DFT results

SrPdZnGe2 (space group I-4m2)
functional: PET-OMat-S (machine-learned potential)
average volume per atom: 20 Å3/atom

intermetallic Cu₄Ag₂GaSn (space group Amm2, No. 38)
functional: DFT (PBEsol)
theoretical energy gap: 0.0 eV

MoTi₄CN₄ (space group R3m, No. 160)
functional: DFT (PBE)
density of states N(E) averaged over approximately EF ± 0.2 eV: 0.431 states/eV per atom

WMoS₄ (tungsten molybdenum sulfide), atomically thin sheet
functional: vdW-DF-cx
valence band maximum below the vacuum level: 5.9 eV

intermetallic MnCoPd₃Ni₃ (space group P-4m2, No. 115), (001) plane strained biaxially by -3%
functional: DFT (PBE)
a: 3.616 Å
lattice parameter c: 7.787 Å
theoretical density: 9.934 g cm⁻³
average distance from each atom to its closest neighbor: 2.550 Å
shortest Pd–X distance (X in the first shell): 2.557 Å
longest center-to-vertex distance in the Pd coordination polyhedron: 2.775 Å

GeSn₃O₈ (space group Immm, No. 71)
functional: PET-OMAD-S+D3(BJ) (machine-learned potential)
average volume per atom: 11 Å3/atom

intermetallic PbLi₆Sc (space group R-3m, No. 166)
functional: PET-OMat-S (machine-learned potential)
lowest zone-centre optic mode frequency (negative when imaginary): 45.92 cm^-1

HfZrSn₂Te₈ (hafnium zirconium tin telluride), atomically thin sheet
functional: r2SCAN meta-GGA
average distance from each atom to its closest neighbor: 2.901 Å
separation of the outermost nuclei along the surface normal: 3.625 Å
a: 4.039 Å
cell parameter along the b axis: 14.32 Å
average distance from the Te site to its 3 nearest neighbors: 2.934 Å

beta-InSe
functional: PBE+D3(BJ)
hole effective mass (harmonic mean over directions): 0.118 m0
experimental value: InSe (γ, R3m): hole mass = 0.17 m_e (along c, photoluminescence)

Ba₂BiTaO₆ (barium bismuth tantalum oxide) (space group Amm2, No. 38)
functional: DFT (PBEsol)
remark: doubtful
hole effective mass (harmonic mean over directions): 0.273 m0

Hf (space group Ibam, No. 72)
functional: DFT (PBEsol)
average volume per atom: 22 Å3/atom
experimental value: Hf (P63/mmc): volume = 22.38 Å³/atom (diffraction)

CdBi2Se4, sheet, on the lattice of PbBi2Se4
functional: DFT (PBEsol)
average distance from each atom to its closest neighbor: 2.835 Å
separation of the outermost nuclei along the surface normal: 9.883 Å
average distance from the Cd site to its 6 nearest neighbors: 2.826 Å